Calculations on ZrW3C4 (R-3m) with LDA yield an average volume per atom of 10.6 A^3/atom.
Experimentally, RuS2 (Pa-3) has a volume of 14.72 Å³/atom (diffraction). Calculations on laurite (RuS2) with r²SCAN yield an average volume per atom of 14.9 A^3/atom.
With PBE, we obtain for Y2Al3BN6 (P3m1) an average volume per atom of 12.3 A^3/atom.
Experimentally, MgNaF3 (Pnma) has a volume of 11.16 Å³/atom (100 K, diffraction). Calculations on MgNaF3 (Pm-3m) with PBEsol yield an average volume per atom of 11.9 A^3/atom.